BiVF6 (R-3, rhombohedral) by LDA+U => magnetization M 0.25 μ_B/atom
FeNbF6 (Fm-3m, cubic), spins alternating (001) planes by vdW-DF2 => magnetization M 0.00 μ_B/atom
Pd3Ni7 (C2/m, monoclinic) by r²SCAN => magnetization M 0.67 μ_B/atom
Sr2RuAlSe6 (Fm-3m, cubic) by HSE12s => magnetization M 0.23 μ_B/atom
TaTiVHfS8 (P2/m) by vdW-DF2 => magnetization M 0.15 μ_B/atom
Pt3Ir2Co5 (P3m1, trigonal) by PBEsol => magnetization M 0.96 μ_B/atom
Fe3Al2Ge (P-3m1, trigonal) by PBEsol+SOC => magnetization M 0.16 μ_B/atom
NiCo5Ge3 (P63/mcm), at 2 GPa by LDA => magnetization M 0.10 μ_B/atom
Mn2Co4AlGe (P4/mmm), +3% uniaxial strain along [001], other dimensions held by LDA => magnetization M 1.13 μ_B/atom
Co2Pt (P-3m1, trigonal), +2% biaxial strain in the (0001) plane by PBEsol => magnetization M 1.25 μ_B/atom
IrCo4Pt2 (R3m) by r²SCAN => magnetization M 1.25 μ_B/atom
Gd2MoO2 (I4/mmm, tetragonal), +1% uniaxial strain along [001] by PBEsol => magnetization M 3.56 μ_B/atom
CdMnS2 (Cm, monoclinic), -0.5% biaxial strain in the (100) plane by PBEsol => magnetization M 0.00 μ_B/atom
VInSbF6 (P3, trigonal), spins parallel by LDA => magnetization M 0.33 μ_B/atom
USbBi (P4/nmm), +2.4% biaxial strain in the (001) plane by HISS => magnetization M 0.00 μ_B/atom
Rb2MgMnF6 (P4/mmm, tetragonal), +1.5% biaxial strain in the (001) plane by r²SCAN (remark: not the ground state) => magnetization M 0.50 μ_B/atom
W2Ru7Co (P3m1, trigonal) by v2-sregTM => magnetization M 0.07 μ_B/atom
Mn4HgGaC2 (P-6m2, hexagonal) by PBEsol+SOC => magnetization M 1.05 μ_B/atom
Co2PtNi (P4/mmm), -1.6% biaxial strain in the (001) plane by PBEsol+SOC => magnetization M 1.11 μ_B/atom
NiRhPdGa (F-43m), +2% biaxial strain in the (001) plane, other dimensions held by LDA => magnetization M 0.18 μ_B/atom
Mg2RuFeO6 (R3), R3 order with 100% unlike pairs by HSE06 (remark: doubtful: the run may have ended in a false, metastable or unconverged electronic or spin state) => magnetization M 0.40 μ_B/atom
PdNiF6 (R-3), spins up-down-up-down by AM05 => magnetization M 0.00 μ_B/atom; vs measured: PdNiF6 (LiSbF6 type, R-3): saturation moment per atom 0.177 μB (4.2 K, magnetization vs 1/H)
Ti3Fe3CN5 (P3m1, trigonal) by OFR2 => magnetization M 0.53 μ_B/atom
VWFe4 (F-43m, cubic) by r²SCAN => magnetization M 1.62 μ_B/atom
RbCoBiCl6 (P312, trigonal), spins ferromagnetic by mTASK => magnetization M 0.33 μ_B/atom
NiAu (R-3m), on the lattice of PdAu by TPSS => magnetization M 0.28 μ_B/atom
KNdSe2 (R-3m, rhombohedral) by PBEsol+SOC => magnetization M 0.74 μ_B/atom
Na2BaMnP2O8 (P-3m1) by revTPSS => magnetization M 0.36 μ_B/atom
Ni7Co (R-3m) by AM05 => magnetization M 0.70 μ_B/atom
Rh2CoAs (I4/mmm, tetragonal), on the lattice of Rh2CoSb by HSE06 => magnetization M 0.69 μ_B/atom
D03-ordered triiron aluminide, -1.2% uniaxial strain along [111] by LDA => magnetization M 0.78 μ_B/atom; vs measured: unstrained Fe3Al (Fm-3m): saturation moment per atom 1.3 μB
Fe2CoGe (F-43m), +1% biaxial strain in the (110) plane by MS-B86bl => magnetization M 1.26 μ_B/atom; vs measured: unstrained Fe2CoGe (F-43m): saturation moment per atom 1.25 μB (polycrystal, 5 K, SQUID magnetometry at 5 T)